| crystal | symmetry | theory | remark | energy of formation [eV/atom] | observed |
|---|---|---|---|---|---|
| WAg | P4/nmm | PET-OMAD-S (machine-learned potential) | - | 0.46 | - |
| rhombohedral Ag2MgBa | #166 | MACE-MPA-0 (machine-learned potential) | - | -0.26 | - |
| cubic InLa3S | #221 | SCAN | - | -1.13 | - |
| tetragonal Ru2TaSi | #123 | rev-vdW-DF2 | doubtful: it includes the strain energy of another functional's geometry | -0.46 | - |
| tetragonal NbZr2C3 | #139 | HSE06 | doubtful: it includes the strain energy of another functional's geometry | -0.90 | - |
| VIr | Pm-3m | PET-OMat-S (machine-learned potential) | - | -0.23 | - |
| tetragonal Th4N4BrCl3 | #107 | PBEsol | - | -2.18 | - |
| tetragonal PbSn4Se5 | #87 | LDA | - | -0.46 | - |
| monoclinic Ti4CO | #10 | PBEsol | - | -1.31 | - |
| LuBiO4 | C2/c | SevenNet-l3i5 (machine-learned potential) | - | -2.03 | - |
| rhombohedral ordered Mg0.25Zn0.75Se | #160 | PET-MAD-S 1.6+D3(BJ) (machine-learned potential) | - | -1.00 | - |
| rhombohedral Nb2Ta2C3 | #160 | r2SCAN+rVV10 | - | -0.68 | - |
| tetragonal TaNa3Se4 | #121 | MS-PBEl | - | -0.99 | - |
| tetragonal CuAuPt2 | #123 | PBEsol | - | -0.01 | - |
| orthorhombic InSc3O4Cl2Br2 | #42 | LDA | - | -2.80 | - |
| rhombohedral TaCaN2 | #166 | PBEsol | - | -1.39 | formation enthalpy -643.7 kJ/mol (powder, high-temperature oxide melt drop solution calorimetry) |
| tetragonal W2Ti2CN | #119 | TM | doubtful: it includes the strain energy of another functional's geometry | -0.60 | - |
| orthorhombic Bi2In2CuAg | #22 | r2SCAN | - | 0.13 | - |
| cubic Ru3Cr | #221 | PBEsol | - | 0.10 | - |
| monoclinic AuLiAs2 | #12 | r2SCAN | - | -0.35 | - |
| ScBa2TaO6 | Amm2 | SCAN | doubtful: it includes the strain energy of another functional's geometry | -3.49 | - |
| cubic NiCu3Ru4P4 | #215 | r2SCAN+rVV10 | - | -0.37 | - |
| monoclinic ZnCdMgO3 | #8 | r2SCAN | - | -1.87 | - |
| monoclinic Zr3Zn2O8 | #12 | HSE06 | - | -2.78 | - |
| rhombohedral AlGaB2N4 | #160 | r2SCAN+rVV10 | doubtful: it includes the strain energy of another functional's geometry | -0.94 | - |
| rhombohedral Ga2Pb6Ca3Sr | #160 | PBEsol | - | -0.32 | - |
| trigonal PbSi4C5 | #156 | PBEsol | - | 0.24 | - |
| monoclinic SnLiCsBr2Cl4 | #5 | r2SCAN | - | -1.57 | - |
| In2Ga2P2SbAs | P2 | PET-OMAD-S (machine-learned potential) | - | -0.19 | - |
| trigonal Hf3ScC2S2 | #156 | PBEsol | - | -1.45 | - |
| monoclinic ZnMgK2STe2 | #8 | PBEsol | - | -0.96 | - |
| tetragonal AlCuRh2 | #123 | r2SCAN | - | -0.56 | - |